Q: What does PET-OMat, harmonic (on a structure that the potential relaxed and DFT didn't) give for Cs2MnF5 (Cmc21, no. 36)?
A: The wavenumber of the lowest-lying q = 0 optical phonon computed with an ML potential (negative for an unstable mode) is 35 cm^-1, the highest Γ-point phonon frequency without LO-TO splitting (machine-learning potential) is 562 cm^-1, the phonon ω_min over cell-doubling q (ML potential, < 0 if imaginary) is 20 cm^-1, the wavenumber of the largest imaginary mode from a machine-learned force field (written as negative, 0 if absent) is 0 cm^-1, the highest phonon frequency from a machine-learned interatomic potential is 585 cm^-1 and the average phonon frequency from a machine-learning interatomic potential is 200 cm^-1.

Q: What does r²SCAN+rVV10 give for TaRhSn (F-43m)?
A: The formation enthalpy is -0.52 eV/atom.

Q: What does DFT (PBE) give for Mn2SiO4 (Fd-3m)?
A: The ρ_calc is 4.52 g/cm^3, the energy above the convex hull of competing phases is 118 meV per atom and the cohesive energy (E_coh) is 5.43 eV/atom.
Experiment gives Mn2SiO4 (tephroite, Pnma) a density of 4.11 g/cm³.

Q: What does DFT (PBE) give for LaNi2Al5 (Immm, no. 71)?
A: The ρ_calc is 4.70 g/cm^3, the energy above the convex hull of competing phases is -38 meV per atom, the cohesive energy (E_coh) is 4.47 eV/atom and the DOS at EF is 0.34 per eV per atom.

Task: estimate the HSE06 hybrid DFT result for MgAuBr (P-3m1).
Answer: calculated smallest direct gap 1.05 eV

Q: What does r2SCAN meta-GGA give for BaLu2ZnO5 (Pnma, no. 62)?
A: The ρ_calc is 8.80 g/cm^3, the energy above the convex hull of competing phases is 7 meV per atom and the cohesive energy (E_coh) is 6.07 eV/atom.

Task: estimate the r²SCAN0 result for RbAl(SO4)2 (P-3m1, no. 164).
Answer: calculated smallest direct gap 8.91 eV, ρ_calc 2.97 g/cm^3 and energy above the convex hull of competing phases 31 meV per atom

Q: What does DFT (PBE) give for RbNa2BO3 (Pmmn, no. 59)?
A: The ρ_calc is 3.16 g/cm^3, the energy above the convex hull of competing phases is -24 meV per atom and the cohesive energy (E_coh) is 4.60 eV/atom.

Q: What does r2SCAN meta-GGA give for La4CuCd3 (P4/mmm, no. 123)?
A: The magnetic moment per atom is 0.10 Bohr magnetons per atom.

Task: estimate the r²SCAN+rVV10 result for CsBaInThTe5 (Cmc21, no. 36).
Answer: K0 20 GPa

Q: What does DFT (PBE) give for KUO3 (Pm-3m, no. 221)?
A: The magnetic moment per atom is 0.00 Bohr magnetons per atom.

Q: What does r2SCAN meta-GGA give for HfRe2 (Fd-3m, no. 227)?
A: The formation enthalpy is -0.39 eV/atom.

Q: What does DFT (PBEsol) give for ZrTiAs (Pnma)?
A: The mean atomic volume is 17.2 Å^3/atom.

Q: What does PBE0 give for Na2Ca2(CO3)3 (Amm2)?
A: The calculated smallest direct gap is 7.35 eV, the ρ_calc is 2.61 g/cm^3 and the energy above the convex hull of competing phases is -5 meV per atom.
As measured, it has an optical gap of 6.05 eV (powder, UV cutoff edge in diffuse reflectance) and a density of 2.6 g/cm³ (shortite, printed as specific gravity).

Q: What does DFT (PBEsol) give for Ag2HgBr4 (Cmmm)?
A: The magnetic moment per atom is 0.00 Bohr magnetons per atom.

Task: estimate the DD-r²SCANH with spin-orbit coupling result for Rb3AuSn2O3 (P-3m1, no. 164).
Answer: calculated bandgap 2.29 eV